Calculated properties

Cu2HgSiSeTe3 in Cm by r2SCAN => atomic volume 26.6 Å^3/atom
TiTa in No. 129 by PBEsol => atomic volume 17.1 Å^3/atom
LaPdGe₂Si in No. 107 by HSE06 => density of states N(E) averaged over approximately E_F ± 0.2 eV 0.214 states/eV per atom
RbNa₂AuO₂ in No. 58 by r2SCAN => unit-cell edge length a 5.630 Å, b 9.898 Å, c 4.046 Å [measured: a = 5.59, b = 9.928, c = 4.086 Å (diffraction, on the paper's own axes)]
CaGeO3 wollastonite in P-1, S substituting for O (site 8 of 9), 1 in 18 by r2SCAN => ΔE_sub 3.11 eV
Hf₂Mn₃Ga in No. 166, neutral Hf antisite on the Mn site, supercell of 24 atoms by HSEsol => density of states N(E) averaged over approximately E_F ± 0.4 eV 0.508 states/eV per atom
Mg2Y3Al in P-3m1, Cd substituting for Mg, 1 in 12 by HSE06 => ΔE_sub -0.54 eV
Ga₄P₃Sb in No. 121, N dopant on a P site (site 2 of 2), sublattice concentration 1/12 by rMS-RPBEl => calculated largest energy gap near the Fermi level 0.879 eV, calculated ε(lowest unoccupied) − ε(highest occupied) 0.879 eV
Pb₂TeO₅ in No. 2, neutral Te antisite on the Pb site (site 2 of 2), relative to the pure elements, supercell of 32 atoms by LAK (remark: doubtful: it includes the strain energy of another functional's geometry) => formation energy E_f 0.60 eV
SrRu2O6 in P-31m, Si substituting for O, 16.7% Si by revTPSS => calculated ε(lowest unoccupied) − ε(highest occupied) 0.000 eV
CaGaI₃ in No. 12, (110) surface, 12.9 Å thick film by PBEsol => electron affinity χ 2.84 eV
BaCa₂Au₂ in No. 139, Cd dopant on an Au site, sublattice concentration 1/10 by r²SCAN+SOC (remark: doubtful: it includes the strain energy of another functional's geometry) => ΔE_sub 1.20 eV